Computed values

fcc calcium metal
functional: optB88-vdW
bulk elastic modulus: 17 GPa
experiment: bulk modulus 17.4 GPa (isothermal, piston-cylinder compression)

cubic europium titanium oxide
functional: HSE06+D3
bulk elastic modulus: 208 GPa
experiment: bulk modulus 180.9 GPa (cubic perovskite, powder, 300 K, high-pressure x-ray diffraction)

CrOCl (chromium(III) oxide chloride) (Pmmn, No. 59)
functional: LDA, Reuss's bound, as under hydrostatic pressure
bulk elastic modulus: 32 GPa
experiment: bulk modulus 29 GPa (orthorhombic FeOCl-type layered ambient phase, single crystal, single-crystal x-ray diffraction in diamond anvil cell)

half-Heusler ZrCoSb (F-43m)
functional: MS2
bulk elastic modulus: 147 GPa
experiment: bulk modulus 135 GPa

ErVO₄ (erbium vanadate) (I4₁/amd, No. 141)
functional: HSEsol
bulk elastic modulus: 157 GPa
experiment: bulk modulus 134 GPa (single crystal, single-crystal XRD in helium)

scheelite-type barium molybdate(VI)
functional: r²SCAN, under hydrostatic pressure
bulk elastic modulus: 63 GPa
experiment: bulk modulus 56 GPa (scheelite, high-pressure synchrotron powder X-ray diffraction)

BaB₆ (barium boride) (Pm-3m, No. 221)
functional: DFT-PBE
bulk elastic modulus: 145 GPa

YAl₂ (yttrium dialuminide) (Fd-3m, No. 227)
functional: MS2
bulk elastic modulus: 85 GPa
experiment: bulk modulus 80 GPa